Simulation summary

At the DFT-HSE06 level, the Be–As complex (Be$_{Ga}$–As$_{N}$) in wurtzite GaN in P6$_{3}$mc (remark: As_N–Be_Ga can rearrange into a lower defect) shows a complex binding energy (Fermi energy at mid-gap, positive if bound) of 0.51 eV, a complex binding energy (Fermi energy at the conduction band edge, positive if bound) of 0.51 eV and a complex binding energy (neutral pair from neutral constituents, positive if bound) of 1.49 eV. At the r2SCAN+rVV10 level, tetragonal AgCuIn$_{2}$Se$_{4}$(001) surface in I$\bar{4}$ (outermost layer a half-occupied layer of Se, subsurface AgIn, from the bulk band edges) shows a CBM depth below vacuum of 4.65 eV. At the DFT-HSE06 level, a substitutionally disordered alloy of CdSn$_{0.367}$Si$_{0.633}$P$_{2}$ in I$\bar{4}$2d shows a computed band-gap energy of 2.00 eV. At the r2SCAN with HSE06 band edges level, Li on the Al site (Li$_{Al}$) in rhombohedral K$_{2}$LiAlH$_{6}$ in R$\bar{3}$m (3a site at x = 0, y = 0, z = 0, in equilibrium with the competing phases the host would decompose into) (remark: further charges may be stable) shows an energy of defect formation with the Fermi level at the gap centre of 2.32 eV. At the DFT-r2SCAN level, rhombohedral Y$_{2}$Co$_{7}$(10$\bar{1}$1) surface in R$\bar{3}$m (outermost layer Co, subsurface Y) shows a work function Φ of 3.61 eV. According to r2SCAN+rVV10, monoclinic GaSe in C2/m has an average volume per atom of 25.0 Å^3/atom. In experiments on GaSe (P63/mmc), the volume is 24.24 Å³/atom (diffraction). According to DFT-r2SCAN, the (110) surface of Sc3IrZn2 in Cmmm (ending in half a plane of Sc over Zn, Sc and Ir) has a mean in-plane tensile surface stress of 1.1 N/m. At the DFT-HSE06 level, migration of the Pt interstitial in cubic Y$_{2}$O$_{3}$ in Ia$\bar{3}$ (bixbyite, charge state 0) shows a three-dimensional migration energy of 1.62 eV. At the r2SCAN with HSE06 band edges level, N incorporated on the O sublattice (N$_{O}$) in monoclinic GeAs$_{2}$O$_{4}$ in P2$_{1}$/c (Wyck. 4e, frac. coords 0.17 0.23 0.81, defect's lowest-energy growth limit) shows a defect formation energy at the valence band maximum (q = +1) of 1.54 eV, a defect formation energy at the valence band maximum (q = 0) of 2.02 eV and a defect formation energy at the valence band maximum (q = -1) of 3.50 eV. According to DFT-HSE06, orthorhombic InGaN$_{2}$(010) surface in Pmc2$_{1}$ (outermost layer N, subsurface Ga, from the bulk band edges) has a CBM depth below vacuum of 4.89 eV. According to r2SCAN with HSE06 band edges, F on O's site in Ba2PtZrO6 in Fm-3m has a PL FWHM (300 K, hole capture, initial charge 0) of 0.71 eV. At the r2SCAN+rVV10 with HSE06 band edges level, Mg incorporated on the Al sublattice (Mg$_{Al}$) in orthorhombic Sr$_{3}$AlAs$_{3}$ in Cmce (remark: further charges may be stable) shows a spectral width of the emission at T = 300 K (e⁻ capture, initial q = 0) of 0.28 eV. At the r2SCAN with HSE06 band edges level, a Sc interstitial (Sc$_{i}$) in cubic Y$_{3}$ScO$_{6}$ in Ia$\bar{3}$ (growth conditions giving the lowest defect formation energy) shows a defect formation energy at the valence band maximum (q = -3) of 18.60 eV. According to r2SCAN+rVV10 with HSE06 band edges, C incorporated on the As sublattice (C$_{As}$) in CuPt-ordered In$_{2}$AsP has a charge-state transition level (-1/0) referenced to the VBM of 0.02 eV and a charge-state transition level (-1/0) under the CBM of 0.81 eV. According to DFT-HSE06, trigonal ZnNiPdF$_{6}$(10$\bar{1}$0) surface in P$\bar{3}$1c (outermost layer ZnF$_{2}$ (out of ZnNiF$_{4}$), subsurface NiF$_{2}$ (out of ZnNiF$_{4}$) and Pd$_{2}$F$_{4}$, from the bulk band edges) has a CBM depth below vacuum of 3.78 eV. According to DFT-r2SCAN, hexagonal Ba$_{2}$(NO$_{3}$)(OH)$_{3}$(10$\bar{1}$1) surface in P$\bar{6}$2m (outermost layer a half-occupied layer of OH, subsurface Ba, from the bulk band edges) has a CBM depth below vacuum of 1.93 eV. According to DFT-HSE06, tetragonal V$_{4}$Co$_{5}$Sb$_{5}$(110) surface in I$\bar{4}$ (outermost layer a half-occupied layer of Sb, subsurface Co, from the bulk band edges) has a CBM depth below vacuum of 3.67 eV. According to DFT-HSE06, the (01-12) surface of BaNi4O8 in R-3m (ending in O over O and 2 Ni, from the bulk band edges) has a valence band maximum below the vacuum level of 6.79 eV. According to r2SCAN+rVV10, hexagonal CdS(21$\bar{3}$0) surface in P6$_{3}$mc (outermost layer a half-occupied layer of CdS, subsurface CdS) has a position of filled surface states above the valence band edge of 0.22 eV and a mean in-plane tensile surface stress of 0.1 N/m. According to DFT-r2SCAN, the (010) surface of Ca2P2Se6 in P21/c (ending in Se over Se and CaP, from the bulk band edges) has a CBM depth below vacuum of 3.57 eV. At the DFT-HSE06 level, the Ti–B complex (Ti$_{Hf}$–B$_{Si}$) in tetragonal HfSiO$_{4}$ in I4$_{1}$/amd shows a complex binding energy (Fermi energy at mid-gap, positive if bound) of 0.21 eV, a complex binding energy (Fermi energy at the conduction band edge, positive if bound) of -0.43 eV and a complex binding energy (neutral pair from neutral constituents, positive if bound) of 0.22 eV. According to DFT-r2SCAN, tetragonal W$_{3}$P(100) surface in I$\bar{4}$2m (outermost layer W, subsurface P, 2 W and 2 W) has a work function Φ of 3.71 eV. According to r2SCAN with HSE06 band edges, the O vacancy (V$_{O}$) in orthorhombic perovskite LaInO$_{3}$ (4c site (0.46, 0.25, 0.61)) (remark: further charges may be stable) has a number of singly occupied orbitals in the +2 charge state of 0.00, a number of singly occupied orbitals in the +1 charge state of 1 and a number of singly occupied orbitals in the 0 charge state of 0.00. At the DFT-HSE06 level, trigonal LuAgP$_{2}$S$_{6}$ in P$\bar{3}$1c shows a computed electronic band gap of a single layer of 3.40 eV. According to DFT-r2SCAN, tetragonal HfZr$_{3}$O$_{8}$(001) surface in I$\bar{4}$2m (outermost layer 2 O, subsurface HfZr and, on the other side, outermost layer 2 O, subsurface 2 Zr) has an avg. surface energy γ$_{s}$ of 1.42 J/m², a position of filled surface states above the valence band edge of 0.69 eV, an onset of empty surface states below the bulk CB edge of 0.20 eV and a mean direction-averaged surface stress (tensile positive) of 2.3 N/m. At the DFT-HSE06 level, orthorhombic Sr(N$_{3}$)$_{2}$(010) surface in Fddd (outermost layer 2 N, subsurface SrN$_{2}$, from the bulk band edges) shows a valence band maximum below the vacuum level of 6.71 eV. According to r2SCAN+rVV10, a substitutionally disordered alloy of Cd$_{0.5}$Zn$_{0.5}$GeAs$_{2}$ in I$\bar{4}$2d has an alloy mixing energy E$_{mix}$ of 7.9 meV per atom, an interaction parameter Ω of 0.126 eV per shared site, a mass density of 5.48 g/cm3 and a volume in excess of the Vegard's law prediction of 0.0 %. According to DFT-r2SCAN, a neutral O vacancy in normal spinel Mg2SnO4 in Fd-3m (O-rich) has a ΔE$_{f}$ without atomic relaxation of 4.72 eV and a variation of the total magnetic moment of 0.0 μ_B. At the r2SCAN+rVV10 with HSE06 band edges level, Ga incorporated on the Ge sublattice (Ga$_{Ge}$) in cubic Cs$_{2}$GeCl$_{6}$ in Fm$\bar{3}$m (growth conditions giving the lowest defect formation energy) shows a defect formation energy at the valence band maximum (q = +1) of 0.78 eV, a defect formation energy at the valence band maximum (q = 0) of 1.81 eV and a defect formation energy at the valence band maximum (q = -1) of 3.04 eV. According to DFT-r2SCAN, the (20-1) surface of Ba2Ni5Ge4 in C2/m (ending in Ni over Ba) has a change in distance of the outermost Ni atoms from the slab midplane on relaxation of -0.23 Å. According to DFT-HSE06, the (1-20) surface of C2H10Ga2Ge4N2O12 in P-1 (ending in 2 O over 2 H, from the bulk band edges) has a CBM depth below vacuum of 2.81 eV. At the r2SCAN+rVV10 with HSE06 band edges level, F incorporated on the Te sublattice (F$_{Te}$) in tetragonal AgCuAl$_{2}$Te$_{4}$ in I$\bar{4}$ shows a charge-state transition level (-1/+1) referenced to the VBM of 1.10 eV, a charge-state transition level (-1/+1) under the CBM of 1.02 eV, a charge-state transition level (-2/-1) referenced to the VBM of 1.97 eV and a charge-state transition level (-2/-1) under the CBM of 0.15 eV.